ordered GaP0.5Sb0.5 in P-4m2, No. 115 / PET-OMAD-S (machine-learned potential) (remark: without LO-TO splitting) / top optical phonon: 319 cm⁻¹
Nb3Co2Ni2Si5 in Pmm2 / MACE-MPA-0 (machine-learned potential) / shear modulus (Hill average): 52.93 GPa / Young's modulus (Hill average): 143.4 GPa
KNbS3 in R3m / MACE-MPA-0+D3(BJ) (machine-learned potential) / elastic constant C11: 77.47 GPa / elastic constant C12: 47.35 GPa / elastic constant C13: 34.69 GPa / elastic constant C33: 75.99 GPa / elastic constant C44: -0.80 GPa
ordered K0.5Na0.5Co2Se2 in C2/m, No. 12, +0.75% (001) biaxial strain / PBE / density of states within about 0.2 eV of the Fermi level: 0.791 states/eV per atom / spin polarisation near the Fermi level: 29.72 % / largest spin moment on one atom: 0.976 μB / energy relative to the unstrained cell: 0.456 meV/atom / mean in-plane stress, positive in tension: 0.600 GPa
hawleyite (cadmium sulfide), +1.5% (111) biaxial strain / PBE / lattice constant a: 5.971 Å / density: 4.509 g/cm³ / mean distance to the nearest neighbour: 2.576 Å / shortest distance from S to its first shell of neighbours: 2.576 Å / longest distance from S to its first shell of neighbours: 2.589 Å / strain normal to the (111) plane: -1.240 % [experiment: unstrained CdS (F-43m): a = 5.832 Å (X-ray diffraction); unstrained CdS (cubic, F-43m): density 4.82 g/cm³]
Zn6S5Te in Cm / PBE / energy of formation: -0.71 eV per atom
AlYLa2O6 in P4/mmm, No. 123 / PBE / mean electron mass: 0.82 electron masses
C15 Ni2La, (001) biaxial strain, ε∥ = -4.5%, ε⊥ = 0 / PBE / mean distance to the nearest neighbour: 2.638 Å / shortest distance from Ni to its first shell of neighbours: 2.490 Å / longest distance from Ni to its first shell of neighbours: 2.550 Å
RbCsO in F-43m, No. 216 / PBE / lowest optical phonon at the zone centre (negative if imaginary): 92.98 cm⁻¹
GeSiN2 in R3m, -1% biaxial strain in the (0001) plane / PBE+D3(BJ) / strain normal to the (0001) plane: -0.028 %
GaMoTa2 in Fm-3m, No. 225, same cell size and shape as Ta2MoHg / PBEsol / lowest optical phonon at the zone centre (negative if imaginary): 62.24 cm⁻¹
yttrium dialuminide in Fd-3m, No. 227, same cell size and shape as LuAl2 / WC (remark: without LO-TO splitting) / top optical phonon: 447 cm⁻¹